According to DFT-PBEsol, cubic ordered Zr0.5Ti0.5Cl3 [Fm-3m, cubic] (remark: not the ground state) has a B0 of 41 GPa.
At the rSCAN level, hcp Cd [P63/mmc] (-0.75% uniaxial strain along [11-20]) shows a volume of 22 Å3/atom. Measurements on unstrained Cd (P63/mmc) find a volume of 21.59 Å³/atom (diffraction).
At the PET-MAD-S 1.6 (machine-learned potential) level, trigonal In2ScN3 [P3m1, trigonal] (+1% (0001) biaxial strain) shows an E(ε) − E(0) of 2.547 meV atom⁻¹ and an average of the two in-plane principal stresses (tension taken as positive) of 2.640 GPa.
At the DFT-PBEsol level, K3H2F [Immm] (at 3 GPa) (remark: without LO-TO splitting) shows a maximum zone-center phonon frequency (no LO-TO splitting) of 786 cm⁻¹.
According to DFT-r2SCAN, orthorhombic Sn4Cd3ZnBa4 [Imm2, orthorhombic] has an average DOS within approximately ±0.4 eV of the Fermi level of 0.279 states/eV per atom and a largest normal-mode wavenumber at the simulation cell's Brillouin-zone center of 161.8 cm⁻¹.
According to PBEsol+DMFT, trigonal RhSrO6I [P312, trigonal] has a largest persistent d-electron local moment in the paramagnet of 0.000 Bohr magnetons and a maximum equal-time d-shell moment of 1.035 Bohr magnetons.
According to DFT-HSE06, AgAu5Ga2 [I4/mmm] (remark: doubtful: it relaxed to a cell whose proportions differ from the given one's by over 8%) has an average DOS within approximately ±0.2 eV of the Fermi level of 0.283 states/eV per atom.
At the PET-OMAD-S (machine-learned potential) level, orthorhombic GaZn2InSr [Imm2, orthorhombic] shows a lowest zone-centre optic mode frequency (negative when imaginary) of 76.25 cm⁻¹.
At the DFT-r2SCAN level, HfZr3Ga4 [Cm] (remark: without LO-TO splitting) shows a maximum zone-center phonon frequency (no LO-TO splitting) of 254 cm⁻¹.
According to DFT-r2SCAN, LuNi4Ge [F-43m] (on the lattice of LuNi4Sn) has an average DOS within approximately ±0.2 eV of the Fermi level of 0.846 states/eV per atom, an orientationally averaged unscreened plasma frequency of 3.125 eV and a ρ0λ averaged over transport directions of 14.85 10⁻¹⁶ Ω m².
At the DFT-PBEsol level, Zr5Mo2 [I4/mmm] shows an average DOS within approximately ±0.2 eV of the Fermi level of 1.553 states/eV per atom.
According to DFT-r2SCAN, tetragonal CuZrMg [P4/nmm, tetragonal] has an electron-phonon resistivity at 300 K of 15 μΩ·cm.
According to DFT-r2SCAN, HfCrC [P3m1] has a volume of 13 Å3/atom.
According to DFT-r2SCAN, 6H-silicon carbide [P63mc, hexagonal] has a lowest zone-centre optic mode frequency (negative when imaginary) of 147.0 cm⁻¹, a relative permittivity εr (electronic contribution, averaged over directions) of 6.608, an orientationally averaged refractive index in the long-wavelength limit of 2.571 and a Δn (ne − no) of 0.039. Experiment gives SiC (P63mc) an electronic permittivity of 6.7 (6H, 300 K), a refractive index of 2.6 (6H, visible range) and a size of the birefringence of 0.05 (6H, at 589 nm).
At the DFT-HSE06 level, tetragonal MgHg2PbTe4 [I-4, tetragonal] shows a formation enthalpy of -0.4 eV/atom.
According to r²SCAN-L, FeB-type hafnium monosilicide has a formation enthalpy of -0.8 eV/atom. As measured, it has a formation enthalpy of -142 kJ/mol (298 K).
At the DFT-r2SCAN level, trigonal HgAcO6I [P312, trigonal] (+3% (10-10) biaxial strain) shows a volume of 16 Å3/atom.
At the DFT-PBEsol level, orthorhombic ZnHgCdTe3 [Imm2, orthorhombic] shows an elastic-constant Debye temperature TD of 166.8 K.
At the DFT-HSE06 level, D022 VPt3 [I4/mmm] (+2% biaxial strain in the (100) plane) shows a net magnetic moment μ of 0.3 μB/atom. When unstrained VPt3 (I4/mmm) is measured, the saturation moment per atom is 0.025 μB (4.2 K, high-field magnetization to 150 kOe).
At the DFT-HSE06 level, CdAl4P4Te [R3m] shows a computed band gap of 0.8 eV.
According to DFT-r2SCAN, MgCdHg2Te4 [P-42m] has a computed min. direct gap of 0.692 eV.
According to PET-MAD-S 1.6 (machine-learned potential), rhombohedral In4NP2As [R3m, rhombohedral] has a Voigt–Reuss–Hill shear modulus of 30.79 GPa, a VRH Young's modulus of 80.69 GPa, an elastic constant C11 of 114.2 GPa, an elastic constant C12 of 48.78 GPa, an elastic constant C13 of 42.26 GPa and an elastic constant C33 of 145.1 GPa.
According to DFT-r2SCAN, VPd3 [Pm-3m] (+2.25% uniaxial strain along [111]) (remark: not the ground state) has a volume of 15 Å3/atom. As measured, unstrained VPd3 (I4/mmm) has a volume of 14.34 Å³/atom (diffraction).
At the DFT-r2SCAN level, monoclinic Nb2O5 (niobium pentoxide) [C2/m, monoclinic] (remark: without LO-TO splitting) shows a maximum zone-center phonon frequency (no LO-TO splitting) of 968 cm⁻¹. Experimentally, it has a highest zone-centre phonon of 995 cm⁻¹ (N, 298 K).